AM05 predicts that Mg3Hf3Cu3ZnIn2 [Imm2] has an electronic density of states near the Fermi level (within about 0.4 eV) of 0.338 states/eV per atom.

optB86b-vdW+SOC gives paramontroseite VO2 [Pnma] an electronic density of states near the Fermi level (within about 0.4 eV) of 0.531 states/eV per atom, a maximum atom-resolved spin moment of 1.022 Bohr magnetons and a maximum on-site orbital magnetic moment (absolute value) of 0.025 Bohr magnetons.

DFT-LDA gives Pt3MoSe2Te6 [P3m1] an electronic density of states near the Fermi level (within about 0.4 eV) of 0.491 states/eV per atom.

r²SCAN+rVV10 gives Zr8Fe3Ge [P422] an electronic density of states near the Fermi level (within about 0.4 eV) of 1.101 states/eV per atom, a spin polarization ratio near the Fermi energy of -9.85 % and a maximum atom-resolved spin moment of 2.293 Bohr magnetons.

HSE gives Ni3Se5O [R3] an electronic density of states near the Fermi level (within about 0.4 eV) of 0.311 states/eV per atom.

DFT-LDA predicts that Ta4Nb2Mo [Cmmm] has an electronic density of states near the Fermi level (within about 0.4 eV) of 0.932 states/eV per atom and a Ta4Nb3–Ta4Mo3 mixing energy (P6/mmm endmembers as reference) of -4.900 meV atom⁻¹.

vdW-DF3-opt2 predicts that Ta2WSnS8 [P3m1] (constrained to the Ta2WSnSe8 lattice) has an electronic density of states near the Fermi level (within about 0.4 eV) of 0.398 states/eV per atom.

GGA-PBEsol predicts that ZrTi5AgIn [Pmm2] has an electronic density of states near the Fermi level (within about 0.4 eV) of 1.166 states/eV per atom, a modulus of rigidity (Hill average) of 59.34 GPa, an E_Hill of 152.8 GPa, a maximum zone-centre phonon frequency ω_max of the modelled cell of 299.3 cm-1, a Zr6AgIn–Ti6AgIn mixing energy (Pm-3 endmembers as reference) of 21.40 meV atom⁻¹ and a VRH Poisson's ratio of 0.287.

GGA-PBEsol predicts that YMnRuSi2 [I-4m2] (remark: doubtful: it relaxed to a cell whose proportions differ from the given one's by over 8%) has an electronic density of states near the Fermi level (within about 0.4 eV) of 0.522 states/eV per atom, a spin polarization ratio near the Fermi energy of -21.03 %, a maximum zone-centre phonon frequency ω_max of the modelled cell of 422.4 cm-1, a maximum atom-resolved spin moment of 2.470 Bohr magnetons and an YMn2Si2–YRu2Si2 mixing energy (I4/mmm endmembers as reference) of 6.249 meV atom⁻¹.

HSE06+D3(BJ) predicts that V4TeSe [Imma] has an electronic density of states near the Fermi level (within about 0.4 eV) of 0.539 states/eV per atom and a V2Se–V2Te mixing energy (P4/nmm endmembers as reference) of 13.25 meV atom⁻¹.

GGA-PBEsol predicts that L10 MnPd (under biaxial strain of +0.5% in the (001) plane) has an electronic density of states near the Fermi level (within about 0.4 eV) of 0.526 states/eV per atom, a maximum zone-centre phonon frequency ω_max of the modelled cell of 223.4 cm-1, a maximum atom-resolved spin moment of 3.726 Bohr magnetons, an E_strained − E_unstrained of 0.329 meV atom⁻¹ and a mean in-plane stress σ∥ (positive = tensile) of 0.794 GPa. In the lab, unstrained MnPd (CuAuI type, P4/mmm) shows an ordered moment of 4.4 μB (for Mn, 298 K, neutron diffraction).

HISS gives CrAu4 [C2/m] (under biaxial strain of +4.5% in the (001) plane, other dimensions fixed) an electronic density of states near the Fermi level (within about 0.4 eV) of 0.258 states/eV per atom, a maximum atom-resolved spin moment of 4.302 Bohr magnetons, an E_strained − E_unstrained of 52.95 meV atom⁻¹ and a mean in-plane stress σ∥ (positive = tensile) of 9.534 GPa. As measured, unstrained CrAu4 (Au4X structure, I4/m) has an ordered moment of 3.2 μB (for Cr, literature magnetic measurement).

PBEsol+SOC predicts that Co2Al2PbSi [Imma] has an electronic density of states near the Fermi level (within about 0.4 eV) of 0.460 states/eV per atom, a maximum atom-resolved spin moment of 0.526 Bohr magnetons and a maximum on-site orbital magnetic moment (absolute value) of 0.014 Bohr magnetons.

r²SCAN-L predicts that W3S8O [Cmmm] (at 6 GPa) has an electronic density of states near the Fermi level (within about 0.4 eV) of 0.500 states/eV per atom.

r²SCAN+SOC gives cubic Zr2C an electronic density of states near the Fermi level (within about 0.4 eV) of 0.397 states/eV per atom.

optB86b-vdW predicts that W5MoN6 [P-6m2] has an electronic density of states near the Fermi level (within about 0.4 eV) of 0.538 states/eV per atom.

r²SCAN gives WFe4 [Fmmm] an electronic density of states near the Fermi level (within about 0.4 eV) of 0.649 states/eV per atom, a spin polarization ratio near the Fermi energy of 0.87 %, a maximum zone-centre phonon frequency ω_max of the modelled cell of 313.9 cm-1 and a maximum atom-resolved spin moment of 2.777 Bohr magnetons.

vdW-DF3-opt2 predicts that AgSe [C2/m] has an electronic density of states near the Fermi level (within about 0.4 eV) of 0.431 states/eV per atom.

DFT-LDA predicts that ZrTiV10 [C2/m] has an electronic density of states near the Fermi level (within about 0.4 eV) of 1.662 states/eV per atom.

r²SCAN gives YLu3Sb2Te2 [Cm] an electronic density of states near the Fermi level (within about 0.4 eV) of 0.381 states/eV per atom, a maximum zone-centre phonon frequency ω_max of the modelled cell of 171.0 cm-1 and an Y2SbTe–Lu2SbTe mixing energy (R-3m endmembers as reference) of 0.025 meV atom⁻¹.

GGA-PBEsol gives ScTiIn [Cmcm] an electronic density of states near the Fermi level (within about 0.4 eV) of 0.940 states/eV per atom, a spin polarization ratio near the Fermi energy of 13.55 %, a maximum zone-centre phonon frequency ω_max of the modelled cell of 248.1 cm-1 and a maximum atom-resolved spin moment of 1.220 Bohr magnetons.

HSEsol gives GeSb3 [R-3m] (remark: doubtful) an electronic density of states near the Fermi level (within about 0.4 eV) of 0.350 states/eV per atom and an enthalpy of mixing ΔH_mix with respect to pure R-3m antimony and R-3m germanium of 42.53 meV atom⁻¹.

LDA (VWN) gives FeCo2In2Ga2 [Fmmm] (remark: doubtful: the cells may be in different spin or electronic states, so their differences needn't come from the stated change) an electronic density of states near the Fermi level (within about 0.4 eV) of 0.782 states/eV per atom.

r²SCAN+SOC gives In3Bi2 [C2/m] an electronic density of states near the Fermi level (within about 0.4 eV) of 0.443 states/eV per atom.

GGA-PBEsol gives AgPS [Pnma] (under biaxial strain of +1.2% in the (001) plane) an electronic density of states near the Fermi level (within about 0.4 eV) of 0.081 states/eV per atom, an E_strained − E_unstrained of 1.515 meV atom⁻¹ and a mean in-plane stress σ∥ (positive = tensile) of 0.975 GPa.

DFT-LDA gives LaY2Cd3 [P-3m1] an electronic density of states near the Fermi level (within about 0.4 eV) of 1.019 states/eV per atom.

LDA (VWN) gives Mg3Ni4Pd2Sb3 [Imm2] an electronic density of states near the Fermi level (within about 0.4 eV) of 0.436 states/eV per atom.

SOGGA11 predicts that SnGe6C [Pm] has an electronic density of states near the Fermi level (within about 0.4 eV) of 0.212 states/eV per atom.

r²SCAN gives Ta3Nb5Pt2 [Amm2] an electronic density of states near the Fermi level (within about 0.4 eV) of 0.994 states/eV per atom, a maximum zone-centre phonon frequency ω_max of the modelled cell of 225.7 cm-1 and a Nb4Pt–Ta4Pt mixing energy (Fmmm endmembers as reference) of 3.237 meV atom⁻¹.

GGA-PBEsol gives CaRuO3 [Cmcm] (remark: doubtful: a missing or small moment may come from starting with too little spin, or none) an electronic density of states near the Fermi level (within about 0.4 eV) of 0.682 states/eV per atom.

GGA-PBEsol gives TiCo2Ge [I4/mmm] an electronic density of states near the Fermi level (within about 0.4 eV) of 0.547 states/eV per atom, a spin polarization ratio near the Fermi energy of -4.48 % and a maximum atom-resolved spin moment of 1.007 Bohr magnetons.

MS2 predicts that AlB2-type MnB2 [P6/mmm] (+1.5% strain along the [1-100] axis, no transverse cell relaxation) has an electronic density of states near the Fermi level (within about 0.4 eV) of 0.176 states/eV per atom and a maximum atom-resolved spin moment of 2.844 Bohr magnetons. Experiment gives unstrained MnB2 (P6/mmm) an ordered moment of 2.6 μB (powder, for Mn, neutron diffraction).